europium diselenide (EuSe2) (space group I4/mcm) | PBE | net magnetic moment μ 2.32 Bohr magnetons per atom [experiment: saturation moment per atom 2.333 μB (tetragonal, single crystal, in a saturating field, 2 K, isothermal magnetisation)]
Ca2Fe2O5 (space group Pnma) | HSE06+D3 (remark: in its own antiferromagnetic order) | net magnetic moment μ 0.00 Bohr magnetons per atom
GdAl2 (space group Fd-3m) | B3LYP | net magnetic moment μ 2.43 Bohr magnetons per atom [experiment: saturation moment per atom 2.33 μB (C15)]
α-manganese(II) molybdate | r²SCANh (remark: in its own antiferromagnetic order) | net magnetic moment μ 0.00 Bohr magnetons per atom
FeV2O4 (space group Fd-3m) | LDA | net magnetic moment μ 0.24 Bohr magnetons per atom [experiment: saturation moment per atom 0.151 μB (spinel, 4 K)]
cubanite (CuFe2S3) (space group Pnma) | r²SCAN+D4 (remark: in its own antiferromagnetic order) | net magnetic moment μ 0.00 Bohr magnetons per atom
lacunar spinel GaNb4S8 | B3LYP | net magnetic moment μ 0.00 Bohr magnetons per atom
hexagonal dipalladium silicide | LDA | net magnetic moment μ 0.00 Bohr magnetons per atom
MnNi (space group P4/mmm) | HSE06 | net magnetic moment μ 2.50 Bohr magnetons per atom
L12 Fe3Pt | MS2 | net magnetic moment μ 0.86 Bohr magnetons per atom [experiment: saturation moment per atom 2.2 μB (Cu3Au (L1_2) type, ordered, extrapolated to 0 K, magnetization)]
FeB-type LaSi (space group Pnma) | BEEF-vdW | net magnetic moment μ 0.00 Bohr magnetons per atom
EuCdGeSe4 (space group Ama2) | r²SCAN+D3 (remark: in its own antiferromagnetic order) | net magnetic moment μ 0.00 Bohr magnetons per atom